{"compound": "rocksalt InN", "method": "DFT-LDA", "remark": "doubtful: so small a gap may close between the k-points", "calculated band gap [eV]": 0.1, "experiment": "InN (P63mc): band gap = 0.7 eV (300 K, direct)"}
{"compound": "Ni₃PdSi₄", "space_group": "Pm, monoclinic", "system": "+1.5% biaxial strain in the (001) plane", "method": "GGA-PBEsol", "longest Ni–neighbour distance in the first coordination sphere [Å]": 2.781, "strain perpendicular to the (001) plane [%]": -1.441}
{"compound": "HfTi3O8", "space_group": "Cmmm", "method": "GFN1-xTB (tight binding)", "calculated band gap [eV]": 1.5}
{"compound": "In₂B₂N₃P", "space_group": "Pmm2, orthorhombic", "method": "GGA-PBE", "electronic density of states near the Fermi level (within about 0.2 eV) [states/eV per atom]": 0.411}
{"compound": "Ni₂Co₃Si₁₀", "space_group": "C2/m, monoclinic", "system": "-1% uniaxial strain along [001]", "method": "PET-OMat-S (machine-learned potential)", "E(ε) − E(0) [meV atom⁻¹]": 0.699, "uniaxial stress (+ tensile, − compressive) [GPa]": -1.768}
{"compound": "InGaP2", "space_group": "P3m1", "system": "+2.4% biaxial strain in the (0001) plane", "method": "PET-MAD-S 1.6 (machine-learned potential)", "min. optical phonon freq. at Γ (imag. as negative) [cm⁻¹]": 68.07}
{"compound": "WMoIrCoCu4", "space_group": "Amm2", "method": "GGA-PBEsol", "volume per atom [Å^3/atom]": 13}
{"compound": "InNiNa₂F₇", "space_group": "Imma, orthorhombic", "method": "r2SCAN meta-GGA", "total magnetic moment per atom [μ_B/atom]": 0.0, "experiment": "saturation moment per atom = 0.00245 μB (spontaneous moment, extrapolated to 0 K, magnetisation)"}
{"compound": "AgLiC₁₂", "space_group": "P6/mmm, hexagonal", "method": "GGA-PBE", "ΔEf [eV per atom]": 0.0}
{"compound": "NbTiVO₆", "space_group": "Cm, monoclinic", "method": "MACE-MPA-0 (machine-learned potential)", "volume per atom [Å^3/atom]": 12}
{"compound": "SnCuBi₂", "space_group": "Pm, monoclinic", "system": "on the lattice of In2CuSn", "method": "GGA-PBEsol", "remark": "doubtful", "average electron speed at the Fermi level [10⁵ m/s]": 9.016}
{"compound": "ordered CoGe₀.₄Si₀.₆", "space_group": "C2/m, monoclinic", "method": "r2SCAN meta-GGA", "remark": "doubtful: it relaxed to a cell whose proportions differ from the given one's by over 8%", "ΔEf [eV per atom]": -0.1}
{"compound": "HfWCr₂N₄", "space_group": "P3m1, trigonal", "system": "-3% biaxial strain in the (0001) plane", "method": "SevenNet-l3i5 (machine-learned potential)", "volume per atom [Å^3/atom]": 9}
{"compound": "Au2Ta2P3Cl3", "space_group": "Amm2", "method": "PET-OMat-S (machine-learned potential)", "ΔEf [eV per atom]": -0.5}
{"compound": "TiZrHf₂O₈", "space_group": "Cm, monoclinic", "method": "r2SCAN meta-GGA", "directionally averaged hole effective mass (harmonic mean) [mₑ]": 2.911}
{"compound": "tetragonal RhTi", "system": "+1.2% biaxial strain in the (001) plane", "method": "GGA-PBE", "volume per atom [Å^3/atom]": 15, "experiment": "unstrained RhTi (P4/mmm): volume = 14.95 Å³/atom (diffraction)"}
{"compound": "ordered Hf₀.₂₅Zr₀.₇₅O₂", "space_group": "Pmm2, orthorhombic", "system": "+2.25% shear strain between [100] and [010]", "method": "HSE06@PBE", "calculated band gap [eV]": 6.1}
{"compound": "Sn₂PbBaO₆", "space_group": "I4mm, tetragonal", "method": "GGA-PBEsol", "remark": "doubtful", "calculated lowest direct band-gap energy E_dir [eV]": 1.079}
{"compound": "Pt₄NaKSe₃S₃", "space_group": "Cm, monoclinic", "system": "+1.6% biaxial strain in the (001) plane, other dimensions held", "method": "GGA-PBE", "E(ε) − E(0) [meV atom⁻¹]": 3.520, "average in-plane stress (σxx + σyy)/2 (tensile > 0) [GPa]": 1.623}
{"compound": "Al₂Co₂Fe₂O₉", "space_group": "Pbam, orthorhombic", "method": "r2SCAN meta-GGA", "total magnetic moment per atom [μ_B/atom]": 0.0}
{"compound": "NiCo₂Si₃", "space_group": "P3̄m1, trigonal", "system": "on the lattice of Co2NiAl3", "method": "TPSS", "calculated band gap [eV]": 0.0}
{"compound": "cubic SrTiO3", "space_group": "Pm-3m", "method": "rigid-ion Morse (force field)", "bulk modulus [GPa]": 169, "experiment": "bulk modulus = 174.1 GPa (adiabatic)"}
{"compound": "ZnKF₃ fluoroperovskite", "system": "-0.8% uniaxial strain along [001]", "method": "r2SCAN meta-GGA", "remark": "without LO-TO splitting", "maximum zone-center phonon frequency (no LO-TO splitting) [cm⁻¹]": 446, "experiment": "unstrained ZnKF3 (cubic perovskite, Pm-3m): highest zone-centre phonon = 440 cm⁻¹ (highest of three infrared-active f1u modes, infrared absorption)"}
{"compound": "Pb₄SnSeTe₄", "space_group": "R3m, rhombohedral", "method": "GGA-PBEsol", "remark": "doubtful", "directionally averaged hole effective mass (harmonic mean) [mₑ]": 0.095}